Simulation summary

BaCuO$_{3}$ [P6$_{3}$/mmc] by SevenNet-0 (machine-learned potential) => mean atomic volume 14.1 Å3/atom
C54 TiSi2 [Fddd] by DFT-PBE => mean atomic volume 14.2 Å3/atom [experiment: volume 14.14 Å³/atom (diffraction)]